First-principles data

compound & symmetry & system & theory & remark & result & experimental value \\
\hline
NbSi3TaTi & #107 & - & GGA-PBEsol & - & formation energy from the elements -0.29 eV atom⁻¹ & - \\
AsMgNa & #129 & - & PBE+D3(BJ) & - & lowest zone-center optical phonon frequency (negative if imaginary) 119.5 cm-1 & - \\
MoNbSi6Ta & #3 & - & GGA-PBEsol & - & electronic DOS in a window of about ±0.4 eV centered on the Fermi energy 0.323 states/eV per atom & - \\
Al3B2InN6 & #1 & - & HSE & - & calculated E_gap 4.54 eV & - \\
ordered Sc0.5Ga0.5N & #12 & - & GGA-PBE & - & calculated E_gap 1.23 eV & - \\
C5PbSi4 & #82 & - & GFN1-xTB (tight binding) & without LO-TO splitting & top zone-centre optical mode 743 cm-1 & - \\
O9Pb3Ti2Zr & #65 & - & MACE-MPA-0 (machine-learned potential) & without LO-TO splitting & top zone-centre optical mode 797 cm-1 & - \\
LiMnBiF6 & P321 & - & PBE+U & - & formation energy from the elements -2.88 eV atom⁻¹ & - \\
N3Nb2Ta & #139 & - & RPBE & - & electronic DOS in a window of about ±0.2 eV centered on the Fermi energy 0.446 states/eV per atom & - \\
Cr2N4VW & #156 & - & MACE-MPA-0 (machine-learned potential) & - & Hill-averaged shear modulus GH 117.5 GPa; Young's modulus (Voigt–Reuss–Hill average) 307.9 GPa; elastic modulus C11 446.3 GPa; elastic modulus C12 192.7 GPa; elastic modulus C13 171.3 GPa; elastic modulus C33 468.2 GPa & - \\
Fe3Sn2 & R-3m & - & GGA-PBEsol & - & lattice parameter a 5.248 Å; lattice parameter c 19.44 Å; D_calc 8.702 g/cc; mean nearest-neighbour (NN) spacing 2.569 Å & a = 5.344, c = 19.845 Å (rhombohedral) \\
Sr2SnGeF8 & P4mm & - & r²SCAN+rVV10 & - & D_calc 4.870 g/cc; mean nearest-neighbour (NN) spacing 2.204 Å; lattice parameter a 4.178 Å; lattice parameter c 10.13 Å; mean distance between the Sr site and its first-shell neighbors 2.678 Å & - \\
HfMgZn4 & #51 & - & vdW-DF-cx & - & electronic DOS in a window of about ±0.4 eV centered on the Fermi energy 0.492 states/eV per atom & - \\
Cu2Mg & #139 & uniaxially strained by -1.5% along [100] & PBE+D3(BJ) & - & volume per atom 13.5 Å³ per atom & unstrained Cu2Mg (Fd-3m): volume = 14.42 Å³/atom (diffraction) \\
Co2Si2Y & #139 & - & r²SCAN & doubtful: it includes the strain energy of another functional's geometry & formation energy from the elements -0.79 eV atom⁻¹ & - \\
rock-salt AsLa & #225 & biaxial ε∥ = +4.5%, (001) plane & revPBE & without LO-TO splitting & top zone-centre optical mode 140 cm-1 & - \\
B4NP3 & #160 & - & GFN1-xTB (tight binding) & - & elastic modulus C44 132.7 GPa & - \\
ordered In0.5Ga0.5P & #156 & - & GGA-PBEsol & - & formation energy from the elements -0.27 eV atom⁻¹ & - \\
BaO6PbTi2 & #99 & - & SevenNet-l3i5+D3(BJ) (machine-learned potential) & - & volume per atom 12.9 Å³ per atom & - \\
beta-CSi & - & (001) biaxial strain, ε∥ = -3%, ε⊥ = 0 & EDIP (force field) & without LO-TO splitting & top zone-centre optical mode 1137 cm-1 & unstrained CSi (3C (zinc blende), F-43m): highest zone-centre phonon = 797.5 cm⁻¹ (292 K, FTIR reflectance) \\
Sn2SSe & P21/m & - & HSE & doubtful: it includes the strain energy of another functional's geometry & total energy with respect to the Pmn21-ordered phase 0.953 meV atom⁻¹ & - \\
ScBN2 & P3m1 & - & GGA-PBEsol & doubtful & conduction-band effective mass 0.94 mₑ & - \\
Al3B8Mg & #69 & - & r²SCAN & - & formation energy from the elements -0.11 eV atom⁻¹ & - \\
InBNP & P3m1 & - & GGA-PBEsol & - & lowest zone-center optical phonon frequency (negative if imaginary) 126.6 cm-1 & - \\
AlBiO3 & #148 & under 4.5 GPa & PET-MAD-S 1.6+D3(BJ) (machine-learned potential) & - & volume per atom 12.9 Å³ per atom & - \\
BiF4Li & #166 & - & PBE+D3 & doubtful & conduction-band effective mass 1.28 mₑ & - \\
ordered Mg0.4Cd0.6O & #44 & - & r²SCAN & - & hole effective mass (harmonic mean over directions) 1.613 mₑ & - \\
CrNi3O8Zn2 & #166 & - & r²SCAN & - & largest local spin magnetic moment μ_spin 2.570 μ_B & - \\
Al9Nb2TaTi4 & #47 & - & LDA & - & electronic DOS in a window of about ±0.4 eV centered on the Fermi energy 0.619 states/eV per atom & - \\
ordered Ta0.5Nb0.5C & #187 & - & r²SCAN+SOC & - & electronic DOS in a window of about ±0.2 eV centered on the Fermi energy 0.420 states/eV per atom; mean Fermi speed 6.218 10⁵ m/s & - \\
rock-salt CZr & - & - & PBE+SOC & - & DOS at EF 0.141 states/eV per atom & - \\
O9Ta2Te2 & #43 & - & GGA-PBEsol & - & volume per atom 13.8 Å³ per atom & O9Ta2Te2 (P21/c): volume = 14.55 Å³/atom (diffraction) \\